{"compound": "Zr₄Fe₆AlSb", "space_group": "#164", "system": "FM", "method": "DFT-LDA", "formation energy per atom [eV per atom]": -0.44}
{"compound": "Mo₃InTe₃", "space_group": "#176", "system": "ε_[112̄0] = +2%, uniaxial", "method": "DFT-LDA", "strain energy [meV atom⁻¹]": 1.209, "applied uniaxial stress (σ > 0 for tension) [GPa]": 0.792}
{"compound": "Pt₃CoSi₄", "space_group": "#6", "method": "PET-OMat-S (machine-learned potential)", "formation energy per atom [eV per atom]": -0.64}
{"compound": "SrIn₂Ag", "space_group": "#123", "method": "DFT (PBEsol)", "formation energy per atom [eV per atom]": -0.27}
{"compound": "GeSe", "system": "2D slab, +1.5% in-plane biaxial strain", "method": "PET-OMat-S (machine-learned potential)", "remark": "doubtful: it relaxed to a cell whose proportions differ from the given one's by over 8%", "lowest ω_opt(Γ) (< 0 if imaginary) [cm⁻¹]": 22.47}
{"compound": "Sn3Bi2", "space_group": "P-3m1", "method": "RPBE", "remark": "doubtful", "density of electronic states g(E) within roughly 0.2 eV on either side of the Fermi level [states/eV per atom]": 0.448}
{"compound": "HfNbC₂", "space_group": "#74", "method": "BLYP", "calculated electronic band gap [eV]": 0.00}
{"compound": "β-NaFeO2-type ZnGeN₂", "system": "+0.5% equibiaxial strain in (001)", "method": "PET-MAD-S 1.6 (machine-learned potential)", "mean atomic volume [Å^3/atom]": 11.4, "measured": "unstrained ZnGeN2 (Pna21): volume 11.40 Å³/atom (diffraction)"}
{"compound": "Zr6Co8Ni8Ga7", "space_group": "Fm-3m", "method": "DFT (PBE)", "length of lattice vector a [angstrom]": 11.65}
{"compound": "SbBP₂", "space_group": "#156", "method": "LDA (VWN)", "density of electronic states g(E) within roughly 0.2 eV on either side of the Fermi level [states/eV per atom]": 0.391, "Fermi-surface average of vF [10⁵ m/s]": 7.283}
{"compound": "ordered Si₀.₅Ge₀.₅", "space_group": "#166", "method": "GFN1-xTB (tight binding)", "lowest ω_opt(Γ) (< 0 if imaginary) [cm⁻¹]": 69.94}
{"compound": "SnO₂", "space_group": "#137", "method": "AM05", "direction-averaged hole mass mh (harmonic mean) [m₀]": 1.071}